Simulation summary

| Compound | Symmetry | Theory | Volume [Å³/atom] | experiment |
|---|---|---|---|---|
| K2HgPdF6 | P21/c | r²SCAN | 17.4 | - |
| Na2Cu2TeSe | P-6m2 | r²SCAN | 21.9 | - |
| BaMgPdGa | R3m | r²SCAN | 26.7 | - |
| Y2Ti2O7 | Cmc21 | r²SCAN | 11.8 | Y2Ti2O7 (Fd-3m): volume = 11.70 Å³/atom (293 K, diffraction) |